## Ruddlesden-Popper Sr2TiO4 (space group I4/mmm)
BEEF-vdW results
remark: without LO-TO splitting
highest-frequency Γ mode without LO–TO splitting: 532 cm^-1
measured: highest zone-centre phonon 578 cm⁻¹ (powder, Raman)

## K₃GdF₆ (space group P2₁/c)
optB86b-vdW results
formation energy per atom: -3.4 eV/atom

## Be₄B (space group P4/nmm)
r²SCAN+D3 results
compression modulus: 145 GPa
measured: bulk modulus 132 GPa (ceramic, contains BeO and BeB2 impurities, some porosity)

## Fe2P-type Pt2Ge (space group P-62m)
revPBE+D3 results
unit cell dimension a: 6.742 Å
unit-cell edge length c: 3.433 Å
measured: a = 6.67, c = 3.52 Å (C22)